With LDA, we obtain for tetragonal CuIn<sub>2</sub>AsS<sub>2</sub> in I-4m2 a formation energy of -0.43 eV/atom.
Calculations on Rb2CaClI3 in Immm with PBEsol (remark: doubtful) yield a hole mass (harmonic mean over directions) of 1.387 m_e.
With PET-OMat-S (machine-learned potential), we obtain for tetragonal SrMgCuSi<sub>2</sub> in I-4m2 (remark: without LO-TO splitting) a highest zone-center phonon of 379 cm-1.
With MS2, we obtain for tetragonal CuAgHgGeS<sub>4</sub> in I-4 a volume of 21.4 Å³/atom.
Calculations on orthorhombic CuAlGaO<sub>4</sub> in Imma with r2SCAN (remark: doubtful: the cells may differ in a second way, such as a distortion that only some of them made, so their differences needn't come from the stated change) yield a density of 5.441 g/cm³.
With PBEsol, we obtain for tetragonal NbSi<sub>5</sub>Mo<sub>2</sub>Ru<sub>4</sub> in I4/mmm a formation energy of -0.48 eV/atom.
As measured, unstrained MgO (Fm-3m) has a band gap of 8.0 eV (probably optical gap). Calculations on B1 MgO (shear strain of +4.5% between the [001] and [110] directions) with GLLB-SC yield a theoretical band gap of 8.06 eV.
With LDA, we obtain for ScPtPdIn in F-43m a lowest optical phonon at the zone centre (negative if imaginary) of 88.64 cm⁻¹.
With BEEF-vdW, we obtain for BaHfAu2Ga2 in Amm2 a density of states within about 0.4 eV of the Fermi level of 0.487 states/eV per atom.
Calculations on orthorhombic Ti<sub>3</sub>Mo<sub>3</sub>Si<sub>4</sub> in Amm2 with PBEsol yield an elastic Debye temperature of 588.8 K.
Calculations on rhombohedral In<sub>3</sub>Ga<sub>4</sub>P<sub>7</sub> in R3m with PBEsol yield an elastic constant C13 of 40.06 GPa, an elastic constant C33 of 153.0 GPa, an elastic constant C44 of 36.60 GPa, a Poisson's ratio (Hill average) of 0.267, a Vickers hardness (empirical estimate) of 6.238 GPa and a longitudinal speed of sound in a polycrystal of 5.395 km/s.
Calculations on A15 V3Si in Pm-3n (-0.8% uniaxial strain along [111]) with PBEsol yield a lowest optical phonon at the zone centre (negative if imaginary) of 107.1 cm⁻¹.
Measurements on MgSiN2 (wurtzite-derived orthorhombic, Pna21) find a highest zone-centre phonon of 1026 cm⁻¹ (powder, Raman). Calculations on chalcopyrite MgSiN<sub>2</sub> with r2SCAN (remark: without LO-TO splitting) yield a highest zone-center phonon of 887 cm-1.
With r2SCAN, we obtain for orthorhombic Mg<sub>2</sub>Cu<sub>2</sub>Al in Immm (in the unit cell of Mg<sub>2</sub>Pd<sub>2</sub>Al) a density of states within about 0.2 eV of the Fermi level of 0.280 states/eV per atom, a Drude plasma energy (mean over directions) of 6.724 eV and a resistivity times mean free path, ρλ (mean over directions) of 11.53 10⁻¹⁶ Ω m².
With r2SCAN, we obtain for monoclinic Fr<sub>6</sub>H<sub>2</sub>BrCl<sub>3</sub> in Cm ((100)-plane biaxial strain: +3%) a lattice constant a of 25.21 Å, a lattice constant b of 5.090 Å, a lattice constant c of 8.822 Å, a density of 4.779 g/cm³, a mean distance to the nearest neighbour of 3.480 Å and a shortest distance from Cl to its first shell of neighbours of 3.565 Å.
Calculations on orthorhombic Cu<sub>2</sub>SiSe<sub>3</sub> in Imm2 with PBEsol (remark: without LO-TO splitting) yield a highest zone-center phonon of 414 cm-1.